DFT results

At the GGA-PBEsol level, the (11-20) face of B2NP [R3m] (film 8.6 angstroms in thickness) (remark: doubtful: it includes the strain energy of another functional's geometry) shows a surface energy of 0.63 J/m2.

According to EAM (force field), AlAgCo [P3m1] has a shear modulus (Hill average) of 46.48 GPa, a Young's modulus (Hill average) of 124.9 GPa, an elastic constant C11 of 207.4 GPa, an elastic constant C12 of 102.8 GPa, an elastic constant C13 of 90.70 GPa and an elastic constant C33 of 213.0 GPa.

At the GGA-PBE level, the (110) face of CuAuPtCo [Pmm2] (film 4.4 angstroms in thickness) (remark: doubtful: the cells may differ in a second way, such as a distortion that only some of them made, so their differences needn't come from the stated change) shows a mean distance to the nearest neighbour of 2.573 Å and a shortest distance between two atoms of 2.481 Å.

According to GGA-PBE, the (010) face of NbWO4 [Cmmm] (film 3.5 angstroms in thickness) has a work function of 5.04 eV.

According to GGA-PBEsol, the (100) face of InSc2YN4 [I-4m2] (film 4.6 angstroms in thickness) has a surface energy of 1.00 J/m2.

In experiments on LaFe2AsN (Cmcm), a = 3.799, b = 11.115, c = 7.187 Å (300 K, powder X-ray diffraction, on the paper's own axes). According to GGA-PBEsol, LaFe2AsN [Cmcm] has a lattice constant a of 3.829 Å, a lattice constant b of 10.70 Å, a lattice constant c of 6.826 Å, a density of 8.066 g/cm³, a mean distance to the nearest neighbour of 2.060 Å and a shortest distance between two atoms of 1.757 Å.

At the MACE-MPA-0 (machine-learned potential) level, Zr substituting for Sr in SrGa2H2 [P-3m1] (1 in 8) shows a substitution energy of 2.39 eV.

As measured, CdTiO3 (orthorhombic distorted perovskite, Pnma) has a static permittivity of 250 (298 K). According to GGA-PBEsol, cadmium metatitanate [R3c] has a static permittivity of 41.7.

According to GGA-PBE, ordered In0.5Al0.5N [I-42d] has a lattice constant a of 4.745 Å and a lattice constant c of 9.276 Å.

According to GGA-PBE, a sheet of TiSnTe2Se2 (remark: doubtful: the cell's symmetry or starting geometry may have kept it from a lower structure) has a work function of 5.36 eV.

At the HSE level, the (010) face of löllingite-type ruthenium diarsenide (film 9.3 angstroms in thickness) (remark: doubtful: the step to a band edge, which was taken from another method's bands, may not hold here) shows an ionization energy of 5.18 eV.

At the PET-MAD-S 1.6 (machine-learned potential) level, Hf3ZrAu6In6 [I-42m] shows a shear modulus (Hill average) of 32.80 GPa, a Young's modulus (Hill average) of 89.21 GPa, a highest zone-centre vibration of the computed cell of 187.8 cm⁻¹ and an energy of mixing from Zr2Au3In3 and Hf2Au3In3 in the P-4m2 structure of 3.204 meV/atom.

According to GGA-PBEsol, ordered Sn0.5Si0.5O2 [Cmmm] has a volume of 10.0 Å³/atom.

At the SevenNet-0 (machine-learned potential) level, Rb3Cs3Cl3IBr2 [Cmm2] shows a volume of 38.5 Å³/atom.

According to GGA-PBE, the (10-10) face of TaYC2 [R-3m] (film 5.6 angstroms in thickness) (remark: doubtful: it includes the strain energy of another functional's geometry) has a surface energy of 3.02 J/m2.

At the r²SCAN level, a neutral Ti vacancy (next to 6 N) in Ti2VCN2 [P3m1] (24-atom cell) shows a density of states within about 0.4 eV of the Fermi level of 0.323 states/eV per atom.

At the r²SCAN level, Pb2FeNbO6 [Pmm2] (remark: not the ground state; doubtful: it relaxed to a cell whose proportions differ from the given one's by over 8%) shows an energy of formation of -1.96 eV/atom.

According to GGA-PBEsol, Bi replacing Ge in SnGe2SiO8 [C2] (1 in every 4 substituted) has a net spin moment of the cell of 1 μB and a largest spin moment on one atom of 0.245 μB.

According to PET-OMat-S+D3(BJ) (machine-learned potential), a neutral Ga-on-Cu antisite in CuGaI4 [I-4] (30-atom cell, from the pure elements) has a defect formation energy of 0.32 eV.

According to PET-MAD-S 1.6 (machine-learned potential), the (010) surface of Au2InSb [P21/m] (8.6 Å film) has a surface energy of 0.34 J/m2.

According to GFN1-xTB (tight binding), a neutral C vacancy (next to 1 C) in Si3C5 [P-43m] (32-atom cell) has a calculated widest gap near the Fermi level of 0.709 eV and a calculated gap between filled and empty levels of 0.533 eV.

At the GGA-PBEsol level, Zr2CaBaO6 [I-42m] shows a volume of 13.7 Å³/atom.

At the BLYP level, a neutral C interstitial in GeSi4C4Sn [Cm] (30-atom cell) (remark: doubtful: the average over energy may be far from the value at the Fermi level itself, and can even change the other way) shows a density of states within about 0.4 eV of the Fermi level of 0.040 states/eV per atom.

At the r²SCAN level, a thin (001)-oriented layer of MnSr2O4 (thickness ≈ 12 Å, Pb substituted for the outermost Sr) shows a work function of 4.50 eV.